Computed values

| crystal | symmetry | case | theory | remark | result | expt. |
|---|---|---|---|---|---|---|
| Nb<sub>6</sub>GaSn | Pm-3 | - | r2SCAN | - | calculated VBM–CBM gap 0.00 eV | - |
| Mg<sub>4</sub>TeSe<sub>3</sub> | Cm | - | PBEsol | - | shear sound speed (polycrystalline) 1.974 km s⁻¹; Debye characteristic temperature from elastic data 218.4 K | - |
| GaAl<sub>3</sub>Sb<sub>4</sub> | P3m1 | - | PW91 | - | harmonic average of the effective mass of holes over crystal directions 0.138 m_0 | - |
| γ-copper(I) bromide | - | - | PBEsol | without LO-TO splitting | highest Γ-point phonon frequency 145 1/cm | highest zone-centre phonon = 138 cm⁻¹ (single crystal, 80 K, Raman) |
| LuIn<sub>3</sub> | Pm-3m | - | optB86b-vdW | - | density of states within about 0.2 eV of the Fermi energy 0.413 states/eV per atom | - |
| wurtzite beryllium telluride | - | - | PBEsol | - | lowest Γ-point phonon frequency excluding acoustic modes (imaginary reported as negative) 65.59 1/cm; average κ<sub>L</sub> at room temperature 67.80 W/m-K; κ<sub>ph</sub>(300 K) perpendicular to the c axis 69.45 W/m-K; lattice contribution to the c-axis thermal conductivity at room temperature 64.49 W/m-K; average lattice thermal conductivity of the isotopically pure crystal at room temperature 132.1 W/m-K | - |
| GeSi<sub>3</sub> | P-4m2 | biaxial ε<sub>∥</sub> = -2.4%, (001) plane | r2SCAN | - | (001) out-of-plane strain 1.735 % | - |
| hexagonal close-packed lutetium | - | under an applied pressure of 1 GPa | LDA | - | density of states within about 0.2 eV of the Fermi energy 1.562 states/eV per atom; average Fermi velocity 3.441 10⁵ m/s | - |